## Ca2Pd2Zn intermetallic (space group C2/m, No. 12)
r²SCAN+D3(BJ) results
atomic volume: 20.7 Å^3/atom

## NiAs-type AuSn, +1% [1-100] uniaxial strain
TM results
atomic volume: 22.4 Å^3/atom
measured: unstrained AuSn (P63/mmc): volume = 22.35 Å³/atom (diffraction)

## Al2S3 (space group Cc)
DFT-HSE06 results
atomic volume: 22.1 Å^3/atom

## Ge2N2O (space group Cmc21), +3% uniaxial strain along [010]
DFT-PBEsol results
atomic volume: 14.1 Å^3/atom
measured: unstrained Ge2N2O (Cmc21): volume = 13.68 Å³/atom (diffraction)

## Y2TaVO8 (space group I-4m2)
DFT-PBEsol results
atomic volume: 13.8 Å^3/atom

## ordered PbSe0.5S0.5 (space group P4/mmm, No. 123)
DFT (LDA) results
atomic volume: 26.2 Å^3/atom

## rutile NbO2 (space group P4_2/mnm, No. 136), at p = 2.5 GPa
DFT-HSE06 results
atomic volume: 11.5 Å^3/atom
measured: NbO2 (I41/a) at ambient pressure: volume = 11.69 Å³/atom (diffraction)

## InGa2AlP4 (indium gallium aluminum phosphide) (space group Pmm2, No. 25)
vdW-DF3-opt2 results
atomic volume: 21.8 Å^3/atom

## Ba2NF (space group R-3m), +1.6% biaxial strain in the (0001) plane
DFT-PBEsol results
atomic volume: 22.6 Å^3/atom

## CuGe4S2Se3 (space group R3m)
DFT-r2SCAN results
remark: doubtful: it relaxed to a cell whose proportions differ from the given one's by over 8%
atomic volume: 22.5 Å^3/atom

## InGa2B2P5 (space group R3m)
PET-OMAD-S (machine-learned potential) results
atomic volume: 17.3 Å^3/atom

## K2Li2TiSe4 (potassium lithium titanium selenide) (space group C222, No. 21)
CHGNet 0.3.0+D3(BJ) (machine-learned potential) results
atomic volume: 24.7 Å^3/atom